Simulation summary

| formula | space group | functional | remark | result | expt. |
|---|---|---|---|---|---|
| Tl3AgI5 | P-62c, No. 190 | HSE | - | computed least direct gap 1.64 eV; computed band gap with spin-orbit coupling 1.41 eV; computed least direct gap with spin-orbit coupling 1.49 eV | - |
| InPuSn2Cl8 | P-1, No. 2 | HSE | - | computed least direct gap 2.86 eV | - |
| alpha-cesium lead iodide | - | r2SCAN+rVV10 | - | computed least direct gap 1.58 eV; computed band gap with spin-orbit coupling 0.27 eV | - |
| LiTlSiF6 | P312, No. 149 | HSE | - | computed least direct gap 6.53 eV; computed band gap with spin-orbit coupling 6.07 eV; computed least direct gap with spin-orbit coupling 6.28 eV | - |
| TlNbOCl4 | C2, No. 5 | HSE | - | computed least direct gap 2.97 eV; computed band gap with spin-orbit coupling 2.59 eV; computed least direct gap with spin-orbit coupling 2.95 eV | - |
| Ce4Te3S4 | C2/m, No. 12 | HSE | - | computed least direct gap 2.42 eV | - |
| Rb2Ga2Sb2O7 | P-3m1, No. 164 | HSE | - | computed least direct gap 4.75 eV; computed band gap with spin-orbit coupling 4.55 eV; computed least direct gap with spin-orbit coupling 4.74 eV | - |
| YFeIrO6 | P-31c, No. 163 | HSE | - | computed least direct gap 1.60 eV | - |
| C18H12N2O2 | P-1, No. 2 | HSE | - | computed least direct gap 1.81 eV; computed band gap with spin-orbit coupling 1.81 eV | C18H12N2O2 (P-1): optical gap 2.1 eV (film, UV-Vis absorption onset) |
| KCe2CuS5 | I4/mcm, No. 140 | r²SCAN | - | computed least direct gap 0.31 eV | - |
| Rb2AgCdF6 | I4/mmm | r²SCAN | - | computed least direct gap 0.86 eV | - |
| K2HgZn2Se4 | C2/m | HSE | - | computed least direct gap 1.49 eV; computed band gap with spin-orbit coupling 1.48 eV; computed least direct gap with spin-orbit coupling 1.48 eV | - |
| ordered CaSe0.5S0.5 | R-3m, No. 166 | HSE | - | computed least direct gap 3.97 eV; computed band gap with spin-orbit coupling 2.97 eV; computed least direct gap with spin-orbit coupling 3.92 eV | - |
| TiMnRhGa | I-4m2, No. 119 | r²SCAN | - | computed least direct gap 0.20 eV | - |
| GeClF | P1, No. 1 | HSE | - | computed least direct gap 5.22 eV; computed band gap with spin-orbit coupling 5.12 eV | - |
| C14H18Cl2N2O2 | P-1, No. 2 | HSE | - | computed least direct gap 3.84 eV; computed band gap with spin-orbit coupling 3.81 eV | - |
| CaMg3O4 | Pmmm, No. 47 | HSE | - | computed least direct gap 5.75 eV; computed band gap with spin-orbit coupling 5.74 eV | - |
| Mg2V2O7 | P-1 | GW (G0W0@r2SCAN) | - | computed least direct gap 5.04 eV; quasiparticle weight at valence top 0.74; quasiparticle weight at conduction bottom 0.73 | - |
| C11H16N2O3 | P-1 | HSE | - | computed least direct gap 4.22 eV; computed band gap with spin-orbit coupling 4.16 eV | - |
| Sn3P2Se6 | P-3 | HSE | - | computed least direct gap 1.01 eV; computed band gap with spin-orbit coupling 0.26 eV; computed least direct gap with spin-orbit coupling 0.97 eV | - |
| CsNiRuCl6 | P312, No. 149 | HSE | - | computed least direct gap 2.12 eV | - |
| Cs3BiPa2O9 | P-3m1, No. 164 | HSE | - | computed least direct gap 2.73 eV; computed band gap with spin-orbit coupling 2.23 eV; computed least direct gap with spin-orbit coupling 2.58 eV | - |
| Sr6Bi2AsP | P21/c, No. 14 | HSE | - | computed least direct gap 1.13 eV; computed band gap with spin-orbit coupling 0.84 eV; computed least direct gap with spin-orbit coupling 0.84 eV | - |
| NH4AlCl4 | I41/a, No. 88 | HSE | - | computed least direct gap 6.73 eV; computed band gap with spin-orbit coupling 6.72 eV | - |
| BeSiSb2 | I-42d, No. 122 | GW (G0W0@r2SCAN) | - | computed least direct gap 1.50 eV; quasiparticle weight at valence top 0.78; quasiparticle weight at conduction bottom 0.79; computed band gap with spin-orbit coupling 0.92 eV; computed least direct gap with spin-orbit coupling 1.31 eV | - |
| orthorhombic Sb2Se3 | Pnma | HSE | - | computed least direct gap 0.89 eV; computed band gap with spin-orbit coupling 0.82 eV; computed least direct gap with spin-orbit coupling 0.82 eV | smallest direct gap 1.17 eV (orthorhombic, 298 K), band gap 1.2 eV (300 K) |
| SmTmS3 | Pnma, No. 62 | HSE | 4f levels left out | computed least direct gap 1.49 eV | - |
| C10H14N2O3 | P-1 | HSE | - | computed least direct gap 2.88 eV; computed band gap with spin-orbit coupling 2.88 eV | - |
| Bi2MgVO6 | P21/c, No. 14 | HSE | - | computed least direct gap 2.75 eV; computed band gap with spin-orbit coupling 2.52 eV | - |
| Tl5CoCl8 | I-4m2, No. 119 | HSE | - | computed least direct gap 1.18 eV; computed band gap with spin-orbit coupling 1.17 eV | - |
| AcCdPO | P4/nmm, No. 129 | HSE | - | computed least direct gap 2.00 eV; computed band gap with spin-orbit coupling 1.92 eV; computed least direct gap with spin-orbit coupling 1.92 eV | - |
| La3BO3N2 | Pnma | HSE | - | computed least direct gap 2.15 eV; computed band gap with spin-orbit coupling 2.15 eV | - |